| compound | symmetry | system | expt. | method | result |
|---|---|---|---|---|---|
| GaIn3As3Sb | Cm | - | - | HSE06 | formation energy -0.3 eV/atom |
| CsY2TlSe4 | P-6m2 | -1% uniaxial deformation along [0001] | - | r²SCAN | lattice constant a 4.213 Å; lattice constant c 15.95 Å; density 5.626 g/cm³; mean distance to the nearest neighbour 3.026 Å; shortest distance from Tl to its first shell of neighbours 3.322 Å; longest distance from Tl to its first shell of neighbours 3.322 Å |
| BaPt3Si2 | P6/mmm | in the unit cell of BaPt3Ge2 | - | HSEsol | calculated band gap 0.0 eV |
| Ca2HgNAs | P4/mmm | - | - | r²SCAN | density of states within about 0.2 eV of the Fermi level 0.197 states/eV per atom; shear modulus (Hill average) 41.83 GPa; Young's modulus (Hill average) 104.9 GPa; elastic constant C11 131.1 GPa; elastic constant C12 28.87 GPa; elastic constant C13 44.76 GPa |
| ZnAl2SeTe3 | P1 | - | - | GGA-PBEsol | elastic Debye temperature 228.0 K |
| Ga3PAsSb | C222 | - | - | HSE06 | calculated smallest direct gap 0.974 eV; hole mass (harmonic mean over directions) 0.146 m_e |
| Zr8Co2NiPd | P422 | - | - | PET-OMat-S (machine-learned potential) | formation energy -0.3 eV/atom |
| ZrNi2Si2 | I4/mmm | (110) plane strained biaxially by -2.25% | unstrained ZrNi2Si2 (I4/mmm): volume 13.61 Å³/atom (diffraction) | PET-OMat-S (machine-learned potential) | volume 13 Å³/atom |